Calculated properties

MnPb2 (I4/mcm) by r2SCAN+SOC (remark: not the ground state) -> net magnetic moment μ 1.3 Bohr magnetons per atom
NOP (Cc), +1.5% (001) biaxial strain by r2SCAN -> frequency of the lowest Γ-point optical mode (negative values denote imaginary frequencies) 215.5 1/cm, average κL at 300 K 46.89 W/(m K), Tr(κL)/3 at 300 K with zero isotopic mass variance 46.95 W/(m K)
Sb2SiTe4 (R-3m) by rev-vdW-DF2 -> C44 33.57 GPa, Poisson's ratio νH in the Hill approximation 0.212
HfN2OZr (I4mm) by PBEsol+U (remark: doubtful) -> directional harmonic mean hole mass ⟨1/mh*⟩⁻¹ 0.582 m_0
BeGaNbOs (F-43m) by HSE06 -> calculated Eg^dir 0.886 eV
CaZr2Co2 (I4/mmm) by PBEsol+DMFT -> max. long-lived d moment (PM state) 0.092 Bohr magnetons, maximum instantaneous local moment of a d shell 1.424 Bohr magnetons, mass enhancement m*/m 1.110
ordered VSe1.5Te0.5 (P-6m2), fixed Mo2Se3Te cell by rVV10 -> density of states N(E) averaged over approximately EF ± 0.4 eV 0.510 states/eV per atom, spin polarization near the Fermi level -26.37 %, largest local spin magnetic moment μ_spin 0.974 Bohr magnetons
Bi2CaO6Zr (R3) by PBEsol (remark: without LO-TO splitting) -> highest phonon wavenumber at q = 0 (without LO–TO splitting) 629 1/cm
HfO2 (Pca21), at 2.5 GPa by DSH -> calculated Eg^dir 7.199 eV [measured: HfO2 (monoclinic, P21/c) at ambient pressure: smallest direct gap 5.61 eV (powder, 300 K, diffuse reflectance)]
NbMo2C2N (Amm2) by HISS -> frequency of the lowest Γ-point optical mode (negative values denote imaginary frequencies) 267.3 1/cm
Ba4CdTe5 (I4/mmm) by PBEsol -> compression modulus 33 GPa
Al2GaLaPd (Imm2) by PBEsol -> density of states N(E) averaged over approximately EF ± 0.2 eV 0.486 states/eV per atom, arithmetic mean of the Voigt and Reuss shear moduli 42.67 GPa, aggregate Young's modulus Y (VRH) 110.8 GPa, direction-averaged ωp 4.440 eV, direction-averaged resistivity scaling figure of merit (ρ0λ) 14.40 10⁻¹⁶ Ω m², Poisson's ratio νH in the Hill approximation 0.299